Computed values

tetragonal La2NiSiO6 [#123] | PBE | mean density of states in a window of roughly ±0.2 eV centred on EF 0.188 states/eV per atom | spin polarisation in the vicinity of the Fermi level -58.86 % | largest local spin magnetic moment μ_spin 0.438 μ_B
cinnabar-type mercury(II) selenide, +3% (10-10) biaxial strain | PBEsol (remark: without LO-TO splitting) | highest phonon wavenumber at q = 0 (without LO–TO splitting) 212 cm⁻¹; vs experiment: unstrained HgSe (F-43m): highest zone-centre phonon 133 cm⁻¹ (90 K, Raman scattering)
w-boron nitride [#186], -1% uniaxial deformation along [1-100] | LDA | lowest zone-centre optic mode frequency (negative when imaginary) 474.8 cm⁻¹ | average electronic part of the relative permittivity 4.570; vs experiment: unstrained BN (phase not stated): electronic permittivity 4.5 (optical dielectric constant)
hexagonal CsFeF3 [#194] | PBE+U | E_form -2.77 eV atom⁻¹
trigonal V3Co2NiSi3 [#156], -0.8% uniaxial deformation along [1-100] | MACE-MPA-0 (machine-learned potential) | strain energy per atom 0.354 meV per atom | tension-positive uniaxial stress -1.047 GPa
zinc-blende GaAs [F-43m], -4.5% uniaxial strain along [111], other dimensions held | GW (G0W0 from PBE) | calculated minimum vertical band gap 0.604 eV; vs experiment: unstrained GaAs (F-43m): band gap 1.4 eV (300 K)
In2AlP2As [P-3m1] | PET-MAD-S 1.6 (machine-learned potential) | B0 82 GPa
tetragonal CuAl3 [#139] | WC | mean density of states in a window of roughly ±0.2 eV centred on EF 0.341 states/eV per atom | average Fermi velocity 12.77 10⁵ m/s